Calculated properties

With vdW-DF3-opt2, we obtain for Al2Ba3Si3 (Cmcm, orthorhombic) a density of 4.06 g/cm³, an energy above competing phases of 14 meV/atom and a states at Fermi level of 0.62 per eV per atom.
Calculations on PdSnTe2 (I-42d, tetragonal) with r2SCAN+rVV10 yield a volume of 25.2 Å³/atom.
Calculations on HgGa2Si6Se2 (R-3m) with r2SCAN+rVV10 yield a bulk modulus of 43 GPa.
With r²SCAN, we obtain for BaNbO6RbSn (P4/nmm, tetragonal) an electronic permittivity by r2SCAN of 4.58.
Calculations on AlAs2Ga3Li2Te4 (P-4m2, tetragonal) with r²SCAN yield an electronic permittivity by r2SCAN of 7.58.
With r²SCAN, we obtain for AsCdSb (I212121, orthorhombic) a formation energy of -0.11 eV/atom.
Calculations on Na3PrN (P4/nmm) with r²SCAN yield a volume of 29.1 Å³/atom.
When Na3AlF6 (P21/c) is measured, the shear modulus is 27 GPa (polycrystal, 99.5% dense, resonance frequency and static compression) and the Young's modulus is 68 GPa (polycrystal, 99.5% dense, resonance frequency and static compression). Calculations on sodium aluminum hexafluoride (Na3AlF6) (R3, rhombohedral) with r²SCAN yield a shear modulus of 28 GPa and a Young's modulus of 71 GPa.
Calculations on GeNb6Pt (Pm-3, cubic) with r²SCAN (remark: the magnetic order is undecided) yield a largest atomic moment of 0.14 μB, a magnetisation of 0.12 T, a size of the spin polarisation at Fermi level of 14 % and a lead of parallel spins over the best other order of 3 meV per magnetic atom.
With HSE06, we obtain for BeS2Zn (P-4m2, tetragonal) a calculated least direct gap of 4.21 eV, a density of 3.39 g/cm³ and an energy above competing phases of 40 meV/atom.
As measured, TaC (Fm-3m) has a volume of 11.04 Å³/atom (diffraction). With r2SCAN+rVV10, we obtain for tantalum(IV) carbide (TaC) (P63/mmc, hexagonal) a volume of 11.0 Å³/atom.
Calculations on MnFeCoAl2B2 (P2/m) with r²SCAN yield a largest atomic moment of 1.83 μB, a magnetisation of 0.00 T, a size of the spin polarisation at Fermi level of 0.00 % and a lead of parallel spins over the best other order of -40 meV per magnetic atom.
With derived from AMSET without the carriers' screening of phonons (r2SCAN's bands fitted to HSE06's, with spin-orbit coupling), and from the phonons' Boltzmann equation (r2SCAN+rVV10), we obtain for antiperovskite BiMg3N (temperature: 300) a peak figure of merit with holes at 600 K for the lattice scaled from 300 K of 0.18.
With r²SCAN, we obtain for CdLi8Mg3Si4Te16 (P-4, tetragonal) a volume of 30.9 Å³/atom.
Calculations on WRe2N (P3m1) with r²SCAN yield a net magnetic moment of 0.00 μB/atom.
With r2SCAN+rVV10, we obtain for GeP2Se2Zn3 (Pm, monoclinic) a net magnetic moment of 0.00 μB/atom.